Crystal	Space group	Functional	Cell volume per atom [A^3/atom]	expt.
Sr2CaPbO	P4/mmm	WC	25	-
germanium(IV) selenide (GeSe₂)	I4̄2d, #122	PET-OMAD-S (machine-learned potential)	27	-
ordered In₀.₅Al₀.₅Bi	Amm2, #38	MACE-MPA-0 (machine-learned potential)	29	-
WV₂RuO₁₀	Pmn2₁, #31	DFT-r2SCAN	15	-
ordered GaP₀.₅Sb₀.₅	Pm, #6	DFT-PBEsol	24	-
CdZn₅Mg₂O₈	Pm, #6	MACE-MPA-0+D3(BJ) (machine-learned potential)	13	-
indium(II) sulfide (InS)	C2/m, #12	PBE+D3(BJ)	23	InS (Pnnm): volume = 23.29 Å³/atom (diffraction)
ordered GaAs₀.₂₅P₀.₇₅	P4̄3m, #215	DFT-PBEsol	21	-